With LAK, we obtain for KO$_{24}$P$_6$RbSn$_8$ [R3] (remark: doubtful: the result may have an error that comes from the set-up or the analysis) an electron band mass of 1.27 m0.
With r²SCAN, we obtain for a (11$\bar{2}$0) slab of AlAsGaN [P3m1] (3.6 Å film) an electron affinity (EA) of 3.10 eV.
With GGA-PBE, we obtain for a (010) slab of marcasite-type nickel diantimonide (6.4 Å film) a specific surface energy of 0.84 J/m^2.
With GGA-PBEsol, we obtain for Se$_{\mathrm{Te}}$ in rock-salt lead telluride (1 in 16) a cell parameter a of 6.426 Å, a ⟨d⟩ from the doped site to its 6 NNs of 3.128 Å and a ΔV$_{atom}$/V$_{atom}$ of -0.884 %.
Calculations on rhodium metal with PET-OMAD-S (machine-learned potential) yield a shear modulus (VRH average) of 177.8 GPa, a polycrystalline Young's modulus (Hill) of 438.9 GPa, a c$_{11}$ of 472.7 GPa, a c$_{12}$ of 176.0 GPa, a c$_{44}$ of 200.7 GPa and a Poisson's ratio (Voigt–Reuss–Hill average) of 0.234. In the lab, it shows a shear modulus of 149.19 GPa (298 K, average of experimental values), a Young's modulus of 380 GPa (fcc, 298 K, annealed), a C11 of 412.6 GPa (single crystal, 300 K), a C12 of 194 GPa (single crystal), a C44 of 184.1 GPa (single crystal, 300 K) and a Poisson's ratio of 0.26 (fcc).
With optB88-vdW, we obtain for In$_{\mathrm{Si}}$ (site 4 of 9) in C$_2$GeSi$_9$ [Cm] (1 in 18) (remark: doubtful: it includes the strain energy of another functional's geometry) a substitution energy E$_{sub}$ of 1.58 eV.
With optB88-vdW, we obtain for a sheet of PdPtSTe [R3m] (2 layers) a cleavage energy of 0.68 J/m^2.
Calculations on niobium monohydride [I4/mmm] with WC yield a DOS within ~0.2 eV of E$_F$ of 0.533 states/eV per atom and a Fermi velocity averaged over the Fermi surface of 4.749 10⁵ m/s.